DFT results

Task: estimate the MS-PBEl result for GeHfO3 [Pm-3m] (at p = 9 GPa).
Answer: calculated lowest direct bandgap 1.980 eV

Task: estimate the r2SCAN result for Co4Pd3Ni3 [P3m1].
Answer: average volume per atom 12 A^3/atom

Task: estimate the PET-MAD-S 1.6 (machine-learned potential) result for Nb4O5 [P4_2/nmc] (biaxial ε∥ = +1.2%, (100) plane).
Answer: average volume per atom 12 A^3/atom
When unstrained Nb4O5 (P42/nmc) is measured, the volume is 11.83 Å³/atom (diffraction).

Q: What does PBEsol give for Pb2TaO4 [I4/mmm] (remark: doubtful: the cell is unstable against strain in DFT)?
A: The C11 is 289.8 GPa, the C12 is 84.53 GPa, the C13 is 89.51 GPa, the C33 is 189.4 GPa and the C44 is -91.84 GPa.

Task: estimate the LDA result for TiV2NbO8 [P2/m] (at 5 GPa).
Answer: average volume per atom 10 A^3/atom

Q: What does GW (G0W0 from r²SCAN) give for CuNbO3 [P2_1/c] (biaxial ε∥ = -1%, (001) plane)?
A: The calculated band gap is 1.2 eV.
Experiment gives unstrained CuNbO3 (monoclinic, C2/m) a band gap of 2.0 eV.

Task: estimate the r²SCAN+rVV10 result for SnAs4Se7 [P-3m1].
Answer: a-axis lattice constant 3.839 Å, c lattice constant 22.16 Å, crystallographic density Dx 5.702 g cm⁻³, average nearest-neighbor distance ⟨dNN⟩ 2.703 Å, smallest first-neighbour distance of arsenic 2.625 Å and longest As–neighbour distance in the first coordination sphere 2.829 Å

Q: What does HSE06 give for SrRuFeO6 [P-31c]?
A: The largest single-site spin moment (m_max) is 2.749 μB.

Task: estimate the LDA result for Cs2AuBi [Cmcm].
Answer: calculated lowest direct bandgap 0.569 eV

Q: What does r2SCAN give for NaAg2AlF6 [Fm-3m]?
A: The average volume per atom is 12 A^3/atom.

Q: What does r2SCAN give for Ir5Ni3 [Cmmm]?
A: The average volume per atom is 13 A^3/atom.

Q: What does r²SCANh give for Mg3Si2GeP6 [C2]?
A: The calculated band gap is 1.4 eV.

Q: What does r2SCAN give for ScSeS [P-1]?
A: The bulk modulus B is 54 GPa.

Q: What does r2SCAN give for AuAgCl6 [P312]?
A: The formation energy per atom is -0.3 eV/atom.

Task: estimate the PBEsol result for a 2D sheet of HfSn2S6.
Answer: electron affinity (EA) 5.6 eV

Task: estimate the PBEsol result for Mg2PbCl6 [P-31m] ((0001) in-plane biaxial strain of +3%, no out-of-plane cell relaxation) (remark: doubtful).
Answer: electron effective mass 0.85 m_e

Task: estimate the LDA result for TiWMn [I4mm] (-1% biaxial strain in the (110) plane).
Answer: density of states N(E) averaged over approximately EF ± 0.2 eV 0.460 states/eV per atom and Fermi-surface average of vF 5.254 10⁵ m/s

Task: estimate the PBEsol result for LaCdPTe [R-3m].
Answer: C33 29.05 GPa, C44 1.56 GPa, polycrystalline Poisson's ratio ν (Hill average) 0.349, longitudinal sound speed in the polycrystalline material 2.615 km/s, transverse acoustic velocity vT in polycrystalline form 1.259 km/s and θD from elastic constants 136.9 K

Task: estimate the r²SCAN+D3(BJ) result for SbP5 [Cm] (biaxial ε∥ = -3%, (001) plane).
Answer: longest Sb–neighbour distance in the first coordination sphere 2.871 Å and strain perpendicular to the (001) plane 1.243 %

Task: estimate the rev-vdW-DF2 result for Zn2SnC2 [Imm2].
Answer: average volume per atom 16 A^3/atom

Task: estimate the r2SCAN result for ordered PbS0.75Te0.25 [C2/m].
Answer: average volume per atom 29 A^3/atom

Q: What does HSE06 give for YSc5AlN7 [R3m]?
A: The calculated band gap is 1.0 eV.

Task: estimate the r2SCAN result for Au3B2 [Imma].
Answer: formation energy per atom 0.7 eV/atom

Q: What does rev-vdW-DF2 give for Hf3TaS2Se4Te2 [P3m1]?
A: The average volume per atom is 24 A^3/atom.

Task: estimate the PBEsol result for MnN [I4/mmm].
Answer: transverse acoustic velocity vT in polycrystalline form 4.373 km/s and θD from elastic constants 708.2 K

Task: estimate the r²SCAN0 result for ordered SnHg0.5Zn0.5S2 [Cm].
Answer: calculated lowest direct bandgap 1.895 eV

Task: estimate the PBEsol result for Ag5Ge [R32].
Answer: lowest ω_opt(Γ) (< 0 if imaginary) 58.06 cm-1

Q: What does evGW0@r²SCAN give for C14H14F2N2OZn [P-1]?
A: The calculated band gap is 4.3 eV.

Q: What does LAK give for Nb4B2PtSe [P-6m2]?
A: The density of states N(E) averaged over approximately EF ± 0.2 eV is 0.442 states/eV per atom.

Q: What does PBEsol give for Y3SiN [Cmcm]?
A: The average volume per atom is 20 A^3/atom.

Task: estimate the SOGGA11 result for ZnIn2SnN4 [Pm].
Answer: calculated band gap 0.0 eV

Q: What does SCC-DFTB (tight binding) give for silicon [P4_2/mnm]?
A: The average volume per atom is 23 A^3/atom.
In the lab, Si (Fd-3m) shows a volume of 20.02 Å³/atom (298 K, diffraction).